Computed values

## YSbSe3 (space group Pnma)
r²SCAN+rVV10 results
G: 17 GPa
tensile modulus: 44 GPa

## lithium trisilicate (space group Pbcm)
r2SCAN results
G: 46 GPa
tensile modulus: 115 GPa

## CsLu2CuSe4 (space group Cmcm)
r2SCAN results
G: 29 GPa
tensile modulus: 74 GPa

## Mn3Fe2Si3 (space group P6_3/mcm)
r2SCAN results
G: 91 GPa
tensile modulus: 229 GPa

## BiGa7Ti8F48 (space group P-1)
r²SCAN+U results
G: 32 GPa
tensile modulus: 70 GPa

## Co7Ni3 (space group Amm2)
r2SCAN results
G: 105 GPa
tensile modulus: 273 GPa

## Na (space group Im-3m)
r2SCAN results
G: 3 GPa
tensile modulus: 8 GPa
experimental value: shear modulus 2.53 GPa (bcc, 298 K), Young's modulus 6.8 GPa (bcc, 298 K)

## Hf6Pt7Al16 (space group Fm-3m)
r2SCAN results
G: 91 GPa
tensile modulus: 230 GPa

## Sc11Ga20CrO48 (space group P1)
r2SCAN results
G: 79 GPa
tensile modulus: 202 GPa

## ZrWMo (space group Imma)
r2SCAN results
G: 76 GPa
tensile modulus: 204 GPa

## B2 nickel monoaluminide
r2SCAN results
G: 84 GPa
tensile modulus: 218 GPa
experimental value: shear modulus 71.5 GPa (polycrystal, 295 K), Young's modulus 188 GPa

## C54 titanium disilicide
r2SCAN results
G: 122 GPa
tensile modulus: 288 GPa
experimental value: shear modulus 116.9 GPa (single crystal, Hill average of Nakamura's measured elastic constants), Young's modulus 278.1 GPa (single crystal, Hill average of Nakamura's measured elastic constants)

## Ca2AlSnSi2O9F (space group P1)
r2SCAN results
G: 69 GPa
tensile modulus: 175 GPa

## Cd2AsCl2 (space group P2_1/c)
r²SCAN+rVV10 results
G: 15 GPa
tensile modulus: 40 GPa

## Ba16YZr7O32 (space group P4/mmm)
r2SCAN results
G: 57 GPa
tensile modulus: 147 GPa

## HfPd2 (space group I4/mmm)
r2SCAN results
G: 43 GPa
tensile modulus: 120 GPa

## MnIr8As23 (space group Pm)
r2SCAN results
G: 85 GPa
tensile modulus: 211 GPa

## SrRh4Sb12 (space group Im-3)
r2SCAN results
G: 48 GPa
tensile modulus: 123 GPa

## Sc6SiS5 (space group C2/m)
r2SCAN results
G: 62 GPa
tensile modulus: 153 GPa

## CoSbTe (space group P2/m)
r²SCAN+rVV10 results
G: 68 GPa
tensile modulus: 166 GPa

## CoPt3O6 (space group Cmmm)
r²SCAN+U+rVV10 results
G: 81 GPa
tensile modulus: 218 GPa

## CaNi47Cu16 (space group I4/mmm)
r2SCAN results
G: 79 GPa
tensile modulus: 210 GPa

## Al2SiSe (space group I-42d)
r2SCAN results
G: 36 GPa
tensile modulus: 91 GPa

## ordered Cd0.5Zn0.5O (space group I-42d)
r2SCAN results
G: 26 GPa
tensile modulus: 73 GPa

## Ti2AlSb3 (space group P-4m2)
r2SCAN results
G: 72 GPa
tensile modulus: 174 GPa

## ordered Sr0.2Ca0.8O (space group R-3m)
r²SCAN+rVV10 results
G: 78 GPa
tensile modulus: 190 GPa

## half-Heusler NbRuSb (space group F-43m)
r²SCAN+rVV10 results
G: 74 GPa
tensile modulus: 197 GPa

## calcium manganate (space group R-3)
r2SCAN results
G: 66 GPa
tensile modulus: 174 GPa

## Cs2BaNb2O7 (space group Fmm2)
r2SCAN results
G: 28 GPa
tensile modulus: 71 GPa

## BaAg3Si (space group P4/nmm)
r2SCAN results
G: 22 GPa
tensile modulus: 60 GPa

## Cu8Ag (space group I4/mmm)
r2SCAN results
G: 52 GPa
tensile modulus: 139 GPa

## PbZnB2O5 (space group C2)
r²SCAN+rVV10 results
G: 23 GPa
tensile modulus: 61 GPa